DFT results

| compound | symmetry | functional | orientation-averaged shear modulus G [GPa] | tensile modulus (isotropic) [GPa] | aggregate Poisson's ratio | single-crystal elastic constant C11 [GPa] | single-crystal elastic constant C12 [GPa] | single-crystal elastic constant C13 [GPa] | experiment |
|---|---|---|---|---|---|---|---|---|---|
| dwornikite (NiSO4·H2O) | - | DFT-r2SCAN | 34.1 | 87.8 | 0.289 | 166 | 71.5 | 41.4 | - |
| zircon DyVO4 | - | r²SCAN+D3 | 55.0 | 147 | 0.336 | 274 | 52.7 | 92.3 | C11 = 242 GPa, C12 = 50 GPa |
| perovskite NaMgF3 | Pnma, no. 62 | HSE06+D3 | 47.9 | 120 | 0.251 | 153 | 45.2 | 57.2 | shear modulus = 46.7 GPa (single crystal, Brillouin spectroscopy) |
| diamond-cubic Ge | Fd-3m | DFT-r2SCAN | 55.2 | 132 | 0.193 | 126 | 44.1 | 44.1 | shear modulus = 55.7 GPa (isotropic average), Young's modulus = 133 GPa (polycrystal, 298 K), Poisson's ratio = 0.28, C11 = 128.8 GPa (300 K), C12 = 48 GPa (diamond) |